Computed values

Crystal, Symmetry, Method, Volume per atom [Å3/atom], expt.
Ba3As2, "P-3m1, trigonal", GGA-PBE, 38.5, -
Rb2NaMoF6, "Fm-3m, cubic", GGA-PBE, 16.9, volume 16.08 Å³/atom (diffraction)
Ac2ThTe4, I-42d, r2SCAN+rVV10, 33.2, -
LiMn2SbO6, "P312, trigonal", r²SCAN, 10.8, -
Y2Co3Al, "P4_332, cubic", r²SCAN, 16.5, -
CsNaBe2O3, "Amm2, orthorhombic", r2SCAN+rVV10, 17.9, -
Cs2GeI2Cl4, "I4/mmm, tetragonal", r2SCAN+rVV10, 32.9, -
AlVN2, "R-3m, rhombohedral", r²SCAN, 8.7, -
MgF2·5H2O, "P-1, triclinic", r2SCAN+D3, 7.8, -
CdThF6, "Pmma, orthorhombic", r²SCAN, 12.4, -
Sr2MnO2(BO3), "Ima2, orthorhombic", r2SCAN+U, 12.0, -
LaTe, "Pm-3m, cubic", r2SCAN+rVV10, 30.5, LaTe (Fm-3m): volume 33.22 Å³/atom (diffraction)